{"compound": "Ni3Sn-type LaAl3", "method": "r²SCAN+D3", "unit-cell parameter a [Å]": 6.686, "lattice constant c [Å]": 4.549, "observed": "a = 6.662, c = 4.609 Å (hexagonal, Mg3Cd type)"}
{"compound": "Heusler Ni2HfAl", "space_group": "Fm-3m", "method": "r²SCAN0", "E_form [eV per atom]": -0.57, "observed": "formation enthalpy -232.8 kJ/mol (high-temperature direct synthesis calorimetry)"}